Calculations on ZrTaSi2 (space group Pmmm) with DFT (PBE) yield a volume of 17.0 Å³/atom.

With DFT-LDA, we obtain for BaCaZr2O6 (space group P4/mmm) a volume of 13.9 Å³/atom.

Calculations on Ge5Sn3 (space group Amm2) (5 GPa) with GFN1-xTB (tight binding) yield a volume of 25.5 Å³/atom.

With DFT-LDA, we obtain for rock-salt PbSe (space group Fm-3m) a volume of 27.5 Å³/atom. Experimentally, PbSe (Fm-3m) has a volume of 28.45 Å³/atom (120 K, diffraction).

Calculations on Zr3CN2 (space group P-3m1) ((11-20) biaxial strain, ε = -1.5%) with PET-OMat-S (machine-learned potential) yield a volume of 12.2 Å³/atom.

Calculations on Y2O3 (yttria) (space group R-3c) with PET-OMAD-S (machine-learned potential) yield a volume of 14.3 Å³/atom. Experimentally, Y2O3 (Ia-3) has a volume of 14.90 Å³/atom (295 K, diffraction).

Calculations on zinc-blende GaAs (space group F-43m) with DFT (PBE) yield a volume of 23.8 Å³/atom. When it is measured, the volume is 22.59 Å³/atom (diffraction).

Calculations on CsO (cesium peroxide) (space group Immm) with DFT (PBEsol) yield a volume of 25.4 Å³/atom. When it is measured, the volume is 26.11 Å³/atom (diffraction).